Formula  Space group  System  expt.  Method  Remark  Result
rhombohedral S  -  under 1 GPa pressure  S (R-3) at ambient pressure: highest zone-centre phonon = 471 cm⁻¹ (183 K, Raman)  LDA  without LO-TO splitting  top zone-centre optical mode 422 cm-1
fcc Rn  -  -  -  HSE06+D3  -  ρ_calc 4.776 g/cm^3; average distance from each atom to its closest neighbor 4.779 Å; unit-cell parameter a 6.759 Å; average of the 12 shortest interatomic distances from the Rn site 4.779 Å
Fe₂MnNi₅  #47  -  -  PBEsol  -  E_f -0.02 eV/atom
ZrTiNi₂Si₂  #115  at the lattice parameters of ZrTiPt₂Si₂  -  N12  -  elastic stiffness constant C13 39.83 GPa; elastic stiffness constant C33 150.9 GPa; elastic stiffness constant C44 63.36 GPa; Poisson's ratio from the Hill-averaged bulk and shear moduli 0.187; polycrystalline P-wave velocity 5.642 km s⁻¹; transverse sound velocity v_t of the polycrystalline aggregate 3.500 km s⁻¹
Ir2AgCu3Al2  R3m  +2% biaxial strain in the (0001) plane  -  PBEsol  -  atomic volume 13.7 Å^3/atom
Co₂CuAl  #123  at the lattice parameters of Ru₂CuAl  -  LDA  -  near-Fermi-level density of states (DOS, window half-width ≈ 0.2 eV) 1.056 states/eV per atom; mean Fermi speed 1.897 10⁵ m/s; near-E_F spin polarization -61.79 %; largest local spin magnetic moment μ_spin 0.694 μB
C₁₈H₁₀Cl₂N₂O₄  #14  under 6 GPa pressure  -  rVV10  without LO-TO splitting  top zone-centre optical mode 3230 cm-1
Sn2GeSiN4  I-4  on the lattice of Zn2GeSiN4  -  r2SCAN  -  near-Fermi-level density of states (DOS, window half-width ≈ 0.2 eV) 0.258 states/eV per atom
Sr₂Ti₂Sb₂OF₂  #139  +2.25% (001) biaxial strain  -  PET-OMat-S (machine-learned potential)  -  E_strain 8.667 meV/atom; average in-plane stress (tensile positive) 2.433 GPa
W2MoSe6  P-6m2  -0.75% biaxial strain in the (0001) plane  -  r²SCAN+D3(BJ)  -  theoretical energy gap 1.14 eV
In3Al2As2Sb3  Cm  -  -  HSE06  -  theoretical energy gap 0.81 eV
ordered Ge₁.₅Si₀.₅C₃  #160  -  -  BEEF-vdW  -  atomic volume 11.1 Å^3/atom
Ca₂Co₃Cd  #166  -  -  PBEsol  -  near-Fermi-level density of states (DOS, window half-width ≈ 0.2 eV) 0.744 states/eV per atom; near-E_F spin polarization -46.05 %; largest local spin magnetic moment μ_spin 1.295 μB; orbital magnetic moment of the most magnetic element 0.087 μB; isotropic shear modulus μ (Hill approximation) 34.59 GPa; Young's modulus E in the Hill approximation 91.32 GPa
AgPbSeF  #129  +1% (001) biaxial strain  -  r2SCAN  doubtful: two programs disagree under PBEsol  electron band mass 0.76 m_0
3R-AgInO₂  -  -2% (112̄0) biaxial strain  -  PBEsol  doubtful  m_h* (harmonic average over directions) 0.762 m_0
Hf₅Zn₃  #123  (001) plane strained biaxially by -3%, remaining dimensions unchanged  -  r2SCAN  doubtful: the k-mesh, or the interpolation on it, may be too coarse  near-Fermi-level density of states (DOS, window half-width ≈ 0.2 eV) 0.547 states/eV per atom
BaNiPdP₄  #119  uniaxial strain ∥ [100]: -0.5%  -  HSEsol  -  atomic volume 18.0 Å^3/atom
Ga₄GeSb₂Te  #42  ordered, space group Fmm2  -  PBEsol  -  atomic volume 27.5 Å^3/atom
Ta₂TiSiC₄  #156  -1% (101̄0) biaxial strain  -  MACE-MPA-0 (machine-learned potential)  -  E_strain 2.033 meV/atom; average in-plane stress (tensile positive) -2.550 GPa
Pb₂Cu₂Cr₂TeS₅  #6  -  -  SCAN+rVV10  doubtful: the gap is so narrow that the bands may be inverted  m_h* (harmonic average over directions) 1.646 m_0
MgTlO₆Cl  #149  -  -  SevenNet-0 (machine-learned potential)  -  lowest zone-centre optic mode frequency (negative when imaginary) -99.53 cm-1
SrZrF6  Fm-3m  -  -  ωB97X  -  theoretical energy gap 14.15 eV
In4Ga3P6Sb  R3m  -  -  r2SCAN  doubtful: the gap is so narrow that the bands may be crossed or inverted  theoretical energy gap 0.03 eV
Nb₇Ge  #139  uniaxial strain ∥ [110]: -1.5%  -  PBEsol  -  atomic volume 17.1 Å^3/atom